Calculated properties

formula	symmetry	system	theory	remark	result	expt.
NiCu₉	P-6m2	point defect Ag_Cu (site 1 of 5), 11.1% Ag	DFT-LDA	-	electronic DOS in a window of about ±0.4 eV centered on the Fermi energy 0.464 states/eV per atom; total magnetization of the cell 0.073 Bohr magnetons; largest single-site spin moment (m_max) 0.079 Bohr magnetons	-
ordered Si₀.₅Ge₀.₁₂₅Sn₀.₃₇₅	P2	-	PET-MAD-S 1.6 (machine-learned potential)	-	GH 34.91 GPa; Young's modulus (Voigt–Reuss–Hill average) 88.27 GPa	-
HfZr2TiO8	I-4	-	SevenNet-0 (machine-learned potential)	-	formation energy from the elements -3.3 eV per atom	-
HfZrTiSe₆	R3	-	PBE+D3(BJ)	-	a 6.324 Å; cell length c 17.95 Å; theoretical density 6.341 g/cm3; mean nearest-neighbour distance 2.597 Å; mean interlayer spacing ⟨d⟩ 5.984 Å	-
ordered Zn₀.₅Cd₀.₅S	P-4m2	-	DFT-LDA	-	GH 25.58 GPa; Young's modulus (Voigt–Reuss–Hill average) 69.04 GPa; Voigt-Reuss-Hill Poisson ratio ν_VRH 0.349; polycrystalline longitudinal elastic wave velocity vl 4.832 km/s; polycrystalline transverse sound velocity 2.324 km/s; Debye temperature derived from elastic moduli 281.1 K	-
Ge₂Sn	P-3m1	point defect V_Ge⁰ (next to 3 Ge and 1 Sn), 24-atom cell	DFT (PBE)	-	average outward displacement of the defect's nearest neighbors -0.558 Å; max. displacement of host atoms 2.026 Å	-
ordered Ta₀.₅Nb₀.₅N	P-6m2	(11-20) surface, 8.8 Å film	DFT-LDA	-	specific surface energy 3.5 J/m²	-
CrTaO₄ (chromium tantalate)	Cmmm	(100) surface, 13.0 Å film	DFT (PBE)	-	specific surface energy 1.4 J/m²	-
wurtzite aluminum phosphide	P6₃mc	(10-10) surface, 13.5 Å film	vdW-DF-cx	-	EA 4.1 eV	-
beta-tungsten diphosphide	-	-	DFT (PBE)	-	average volume per atom 15 Å³/atom	volume = 14.64 Å³/atom (diffraction)
Al₈AsP₃Sb₄	I-4m2	-	DFT (PBEsol)	-	electron band mass 0.18 m_0	-
CeAl3	-	(111) film, about 10 Å thick, with La for the outermost Ce	DFT (r2SCAN)	-	workfunction 3.1 eV	-
Rb₃As₅O₉	P31m	point defect V_Rb⁰, 34-atom cell, from the pure elements	TPSS	doubtful: it includes the strain energy of another functional's geometry	formation energy 4.1 eV	-
TiSnSe₄	P3m1	vanadium substituting for Ti, 1 in 4	PBE+D3(BJ)	-	a 3.671 Å; cell length c 11.99 Å; mean distance between the dopant and its 6 nearest neighbours 2.557 Å; ΔV/V (per-atom volumes) -0.905 %	-
Hf₃S₅Te	-	2D sheet	DFT (PBE)	-	mean nearest-neighbour distance 2.587 Å; height difference Δz between the highest and lowest atoms 3.326 Å; a 6.401 Å; average nearest-neighbor distance around S (CN = 3) 2.550 Å	-
HfZrS4	P2/m	-	DFT-LDA	-	average volume per atom 21 Å³/atom	-
Si₃CGe₂	P3m1	-	DFT (PBEsol)	-	formation energy from the elements 0.3 eV per atom	-
moganite (silica)	C2/c	-	HSE06@PBE	-	calculated bandgap 7.8 eV	SiO2 (phase not stated): band gap = 9.0 eV (300 K)
orthorhombic zinc germanium nitride	Pna2₁	(010) surface, 6.5 Å film	DFT (PBE)	-	EA 4.4 eV	-
MgZnO2	P-4m2	-	DFT (PBEsol)	-	average volume per atom 12 Å³/atom	-
Ga6P3As2Sb	P3m1	neutral Ga vacancy (next to 1 As and 3 P), 36-atom cell, from the pure elements	DFT (PBE)	-	formation energy 3.2 eV	-
MgCdHgZnTe₄	I-4	point defect Zn_Mg⁰, 32-atom cell	PW91	-	calculated largest gap near EF 0.791 eV; calculated HOMO-LUMO gap 0.791 eV	-
SiSe₂ (silicon diselenide)	I-42d	(110) surface, 6.3 Å film	PET-MAD-S 1.6 (machine-learned potential)	-	specific surface energy 0.5 J/m²	-
CdZn2Se3	P63mc	(10-10) surface, 10.6 Å film	HSE06@PBE	-	EA 3.9 eV	-
Al₆PSb₂As₃	Pm	-	PET-OMat-S (machine-learned potential)	-	average volume per atom 25 Å³/atom	-
MgCd₂Zn₃O₆	Cm	-	revPBE+D3(BJ)	doubtful: it includes the strain energy of another functional's geometry	energy of mixing ΔE_mix (reference states: MgZnO₂ and CdZnO₂, both in space group R3m) -3.138 meV/atom	-
In₃P₂As	Cm	-	PET-MAD-S 1.6+D3(BJ) (machine-learned potential)	-	bulk modulus 64 GPa	-
ordered Si₁.₅Ge₀.₅C	P2₁	point defect V_Ge⁰, 24-atom cell	DFT (r2SCAN)	-	electronic DOS in a window of about ±0.4 eV centered on the Fermi energy 0.142 states/eV per atom	-
ordered Sn₀.₃₇₅Ge₀.₆₂₅	Amm2	point defect Cuᵢ⁰, 32-atom cell	r²SCAN+rVV10	-	electronic DOS in a window of about ±0.4 eV centered on the Fermi energy 0.134 states/eV per atom	-
BN (boron nitride)	-	2D sheet	DFT (PBE)	-	calculated largest gap near EF 4.655 eV; calculated HOMO-LUMO gap 4.655 eV	-
ordered PtGe₀.₅Si₀.₅	Pmc2₁	point defect Ga_Ge, 1 in 8	r²SCAN+SOC	doubtful: it includes the strain energy of another functional's geometry	substitutional energy -0.9 eV	-
δ-tungsten mononitride	P-6m2	(11-20) surface, 10.0 Å film	DFT (PBEsol)	-	workfunction 4.5 eV	WN (phase not stated): work function = 5 eV (capacitor top electrode material)